Calculated properties

Crystal & Space group & Case & Method & Remark & Result & measured \\
\hline
EuPbS2 & R-3m & Li substituting for Pb, 25% Li & WC & - & net spin magnetization integrated over the cell 27 Bohr magnetons; maximum spin magnetic moment on a single atom 6.660 Bohr magnetons & - \\
AlInPSb(11-20) slab & R3m, rhombohedral & film 6.4 angstroms in thickness & PBEsol & - & ionization potential 5.08 eV & - \\
Ge4SiSn(11-20) slab & P3m1, trigonal & H-terminated 4.1 Å slab & r²SCAN+D3(BJ)-ATM & - & E_surf with the bulk solid and H2 molecules as reference states 0.327 J/m^2 & - \\
TlSe-type InTe2Tl(101) slab & - & film 10.8 angstroms in thickness & PBEsol & doubtful: the cells may differ in a second way, such as a distortion that only some of them made, so their differences needn't come from the stated change & ionization potential 4.58 eV & - \\
PtCuAl3 & P-3m1 & Co substituting for Al (next to 6 Al, 1 Cu and 4 Pt), 1 in 18 & PBE & - & energy of substitution 1.42 eV & - \\
3R-CuInO2 & - & - & LDA & - & volume per atom 13.4 Å³/atom & volume 13.60 Å³/atom (diffraction) \\
chalcopyrite copper aluminum diselenide(110) slab & I-42d, tetragonal & film 10.0 angstroms in thickness & PBE & - & calculated band-gap energy 1.22 eV & bulk CuAlSe2 (chalcopyrite, I-42d): band gap 2.65 eV (110 K) \\
AuCuSn2(10-10) slab & P-3m1, trigonal & film 14.7 angstroms in thickness & r²SCAN+rVV10+SOC & - & work function 4.47 eV & - \\
wurtzite zinc sulfide(11-20) slab & P63mc, hexagonal & film 9.5 angstroms in thickness & PBEsol & - & γ_surf 0.48 J/m^2 & - \\
Mg2N4SiSn & I-4, tetragonal & Sb dopant on a Mg site (site 1 of 2), 1 in every 8 substituted & PBEsol & - & a 4.790 Å; unit-cell parameter c 8.755 Å; avg. dopant–NN distance (4 neighbors) 2.321 Å; lattice volume change on a per-atom basis 2.875 % & - \\
β1-trinickel silicide & - & neutral B interstitial, 32-site supercell, μ_Si at the Si-rich limit & SevenNet-0 (machine-learned potential) & - & defect formation energy 0.48 eV & - \\
Ga6PNAs4 & Cm & - & PBE & - & crystal density 5.031 g/cm3; mean nearest-neighbour distance 2.293 Å; a 14.49 Å; cell length b 3.898 Å; unit-cell parameter c 9.272 Å; β (conventional cell) 105.9 deg & - \\
HfO8SnTi2 & P3m1, trigonal & - & r2SCAN & doubtful & electron band mass 4.83 m_e & - \\
Al3CuNi(11-20) slab & P3m1, trigonal & film 4.1 angstroms in thickness & PBEsol & - & work function 4.69 eV & - \\
CuPt-type In0.5Ga0.5As & - & neutral missing In atom, 28-site supercell & LDA & - & calculated ε(lowest unoccupied) − ε(highest occupied) 0.000 eV & - \\
ordered InSe0.5S0.5 & P3m1, trigonal & - & LDA & - & volume per atom 26.1 Å³/atom & - \\
ordered PbTe0.75S0.25 & Pm-3m, cubic & - & r2SCAN & doubtful: the cell and its end members may not have kept one structure & energy of mixing ΔE_mix (reference states: PbTe and PbS, both in space group Fm-3m) 60.75 meV per atom & - \\
N2ScY & P4/mmm, tetragonal & neutral missing Y atom, 32-site supercell & r2SCAN & doubtful: the moment doesn't fit the electron count, so bands are partly filled on this k-mesh & calculated maximum gap around the Fermi energy 0.314 eV; calculated ε(lowest unoccupied) − ε(highest occupied) 0.000 eV & - \\
ordered In0.4Al0.6Sb & Imm2, orthorhombic & - & PBEsol & - & electron band mass 0.04 m_e & - \\
C2P2Te & - & two-dimensional structure & PBEsol & - & density of states within about 0.4 eV of the Fermi energy 0.219 states/eV per atom & - \\
alpha-cesium chloride & - & O dopant on a Cl site, 1 in every 16 substituted & SevenNet-l3i5 (machine-learned potential) & - & energy of substitution 3.25 eV & - \\
NbTaO4 & Cm & sheet, 1 layer & LDA & - & work function 7.29 eV & - \\
ordered Hf0.25Zr0.75Se2 & P-3m1, trigonal & two-dimensional structure, 1 layer thick & PBE+D3(BJ) & - & E_vac − E_CBM 5.13 eV & - \\
LiPTe4Zn & I-4, tetragonal & - & r2SCAN & doubtful: it includes the strain energy of another functional's geometry & formation energy per atom -0.31 eV/atom & - \\